Compound, Symmetry, Method, Formation energy [eV/atom], expt.
chalcopyrite lithium indium telluride, I-42d, RPBE, -0.7, -
palladium thiophosphate (Pd3P2S8), P-3m1, OFR2, -0.3, -
tetragonal thallium monosulfide, I4/mcm, MS2, -0.2, formation enthalpy = -52.72 kJ/mol (298 K)
BiMg2VO6, Pnma, HSEsol, -2.4, -
LaFe4Sb12, Im-3, HSEsol, -0.1, -
B2 ScPt, Pm-3m, PBEsol, -1.2, formation enthalpy = -209.6 kJ/mol
orthorhombic zinc germanium nitride, Pna2_1, vdW-DF-cx, -0.3, -
claudetite (arsenic trioxide), -, r2SCAN, -1.3, "formation enthalpy = -639.7 kJ/mol (monoclinic, 298 K)"
full-Heusler Pd2HfGa, -, rev-vdW-DF2, -0.7, -
AlB2-type niobium diboride, P6/mmm, vdW-DF-cx, -0.8, formation enthalpy = -251 kJ/mol
Na2CdGe2Se6, Cc, PBEsol, -0.6, -
potassium metavanadate (KVO3), Pbcm, PBE, -2.4, formation enthalpy = -1170 kJ/mol (orthorhombic)
cubic perovskite barium titanate, -, HSE06, -3.2, "BaTiO3 (P4mm): formation enthalpy = -1659.8 kJ/mol, or -3.4405 eV/atom (298 K)"
Cu2MnAl Heusler alloy, Fm-3m, SCAN, -0.3, -
aluminum nitride (AlN), -, RPBE, -1.2, "formation enthalpy = -318 kJ/mol (hexagonal, 298.15 K)"
IrO2, P42/mnm, r2SCAN+D3, -1.0, formation enthalpy = -241.5 kJ/mol (298 K)